Computed values

At the revPBE level, a (010)-oriented surface of TiHfS₄ (space group Pc, no. 7) (6.2 Å film) shows an electron affinity of 5.18 eV.

According to GGA-PBEsol, substitutional Zn on the Pd site (next to 2 Ag, 4 Au and 6 Pd) in AgAuPd₂ (space group P2/m, no. 10) (1 in 16) has a lattice parameter a of 4.833 Å, a b-axis lattice constant of 2.805 Å, a lattice parameter c of 4.869 Å, a mean dopant-site bond length (CN = 12) of 2.787 Å and a change in cell volume per atom of -0.207 %.

According to PBE0@PBE, a neutral O vacancy (site 1 of 4) in Zn₅CdO₆ (space group Pmm2, no. 25) (24-atom cell) has a calculated largest spacing between adjacent energy levels near the Fermi level of 2.230 eV and a calculated energy separation between the highest filled and lowest empty states of 2.230 eV.

According to GGA-PBEsol, substitutional Pb on the Na site in ScNaO₂ (space group R3̄m, no. 166) (under +4.5% of biaxial strain in the (0001) plane, 1 in 7) has a lattice parameter a of 3.292 Å, a lattice parameter c of 16.38 Å, a mean dopant-site bond length (CN = 6) of 2.590 Å and a change in cell volume per atom of 3.068 %.

According to MACE-MPA-0 (machine-learned potential), Ga₂PSb (space group P3m1, no. 156) has an atomic volume of 25.5 Å^3/atom.

According to GGA-PBE, AlCuTi₂ (space group Cmmm, no. 65) has a D(E) averaged from about 0.4 eV below to about 0.4 eV above EF of 0.960 states/eV per atom.

According to GGA-PBE, SnGa₄O₈ (space group C2/m, no. 12) (remark: doubtful: it includes the strain energy of another functional's geometry) has a formation enthalpy of -1.71 eV/atom.

At the BLYP level, a (010)-oriented surface of VTiO₄ (space group Cmmm, no. 65) (13.0 Å film) (remark: doubtful: it includes the strain energy of another functional's geometry) shows a specific surface energy of 0.16 J m-2.

According to WC, a (110)-oriented surface of full-Heusler AlFeCo₂ (8.0 Å film) has a D(E) averaged from about 0.2 eV below to about 0.2 eV above EF of 0.709 states/eV per atom, a spin polarisation of the electronic states near the Fermi level of -28.65 % and a maximum spin magnetic moment on a single atom of 2.768 Bohr magnetons.

At the GGA-PBEsol level, a (101̄0)-oriented surface of AgCl (space group P6₃mc, no. 186) (7.3 Å film) shows a specific surface energy of 0.07 J m-2.

At the GGA-PBE level, the (010) surface of CaC2-II (space group C2/c) (6.1 Å film) shows an electron affinity of 3.05 eV.

At the r2SCAN+rVV10 level, a 2D form of GeBiSbSe₄ (space group R3m, no. 160) (1 layer) (remark: doubtful) shows an electron affinity of 4.73 eV.

At the GGA-PBEsol level, a (100)-oriented surface of NiTiGeSi (space group Pmn2₁, no. 31) (7.6 Å film) shows a D(E) averaged from about 0.2 eV below to about 0.2 eV above EF of 0.491 states/eV per atom.

In experiments on SnCs2I6 (Fm-3m), the ionisation energy is 5.94 eV (powder, 300 K, UPS). At the r²SCAN level, a (111)-oriented surface of SnCs₂I₆ (space group Fm3̄m, no. 225) (13.9 Å film) shows an ionisation energy of 6.00 eV.

At the r2SCAN0 level, Li₂ClBr (space group P3m1, no. 156) shows a calculated largest spacing between adjacent energy levels near the Fermi level of 7.579 eV and a calculated energy separation between the highest filled and lowest empty states of 7.579 eV.

At the vdW-DF-cx level, the (100) surface of ZrO2 (space group P42/nmc) (7.2 Å film) shows an ionisation energy of 6.14 eV.

According to r2SCAN+D4, LiAg (space group P3m1) has a D(E) averaged from about 0.4 eV below to about 0.4 eV above EF of 0.313 states/eV per atom.

At the PET-OMat-S (machine-learned potential) level, a (010)-oriented surface of Al₅Cu₄Ag (space group Cm, no. 8) (8.2 Å film) shows a specific surface energy of 1.11 J m-2.

According to WC, a (112̄0)-oriented surface of rhombohedral LaOF (4.0 Å film) has an ionisation energy of 4.86 eV.

At the GGA-PBE level, brannerite-type V₂CdO₆ shows a calculated lowest direct band-gap energy E_dir of 2.242 eV.

According to r²SCAN, a neutral Cu-on-Al antisite in Cu2AlGaS4 (space group I-4) (32-atom cell, from the pure elements) has a defect formation enthalpy ΔHf of 2.60 eV.

At the GGA-PBE level, a neutral Si vacancy (4-fold site) in PdRuSi₄ (space group R3̄m, no. 166) (24-atom cell, from the pure elements) shows a defect formation enthalpy ΔHf of 0.97 eV.

In the lab, Al4GeO8 (phase not stated) shows a density of 3.63 g/cm³. According to GGA-PBE, Al4GeO8 (space group C2/m) has a lattice parameter a of 11.84 Å, a b-axis lattice constant of 2.946 Å, a lattice parameter c of 9.234 Å, a crystallographic density Dx of 3.859 g/cc, a mean NN distance of 1.813 Å and a conventional unit-cell parameter β of 124.5 degrees.

According to PET-OMat-S (machine-learned potential), Zn₃LiAg₄ (space group Im3̄m, no. 229) has a formation enthalpy of -0.13 eV/atom.

At the PET-OMAD-S+D3(BJ) (machine-learned potential) level, the (110) surface of NbP (space group I41md) (7.0 Å film) shows a specific surface energy of 3.26 J m-2.

At the MACE-MPA-0 (machine-learned potential) level, a neutral Al-on-Mo antisite (next to 12 Al) in Al₅CuMo₂ (space group P4/mmm, no. 123) (32-atom cell, from the pure elements) shows a defect formation enthalpy ΔHf of 1.31 eV.

According to GGA-PBEsol, a neutral Fe vacancy (site 2 of 2) in Ni₃Pt₃Fe₂ (space group Pmm2, no. 25) (32-atom cell) has a D(E) averaged from about 0.4 eV below to about 0.4 eV above EF of 0.900 states/eV per atom, a spin polarisation of the electronic states near the Fermi level of -38.57 %, a net μ_spin per cell of 34.34 Bohr magnetons and a maximum spin magnetic moment on a single atom of 3.031 Bohr magnetons.

According to GGA-PBEsol, a neutral Cu vacancy in CuFeMn₆ (space group Pm3̄, no. 200) (32-atom cell) (remark: doubtful) has a D(E) averaged from about 0.4 eV below to about 0.4 eV above EF of 1.383 states/eV per atom.

According to r²SCAN, substitutional Hg on the Al site (site 5 of 5) in Al₅GaN₃As₃ (space group P3m1, no. 156) (20% Hg) has a lattice parameter a of 3.596 Å, a lattice parameter c of 18.18 Å, a mean dopant-site bond length (CN = 3) of 2.239 Å and a change in cell volume per atom of 6.410 %.

As measured, MoTe2 (P21/m) has a formation enthalpy of -84 kJ/mol, or -0.2902 eV/atom (powder, 298.15 K, quoted from O'Hare and Hope). According to LDA, hexagonal MoTe₂ (remark: doubtful: it includes the strain energy of another functional's geometry) has a formation enthalpy of -0.29 eV/atom.

At the LDA level, substitutional P on the S site in MnCs₂S₂ (space group Ibam, no. 72) (12.5% P) shows a net μ_spin per cell of 19 Bohr magnetons and a maximum spin magnetic moment on a single atom of 4.556 Bohr magnetons.

At the GGA-PBEsol level, substitutional Ta on the Sn site in SnOS (space group P2₁3, no. 198) (1 in 8) shows a lattice parameter a of 5.751 Å, a mean dopant-site bond length (CN = 3) of 1.944 Å and a change in cell volume per atom of 1.110 %.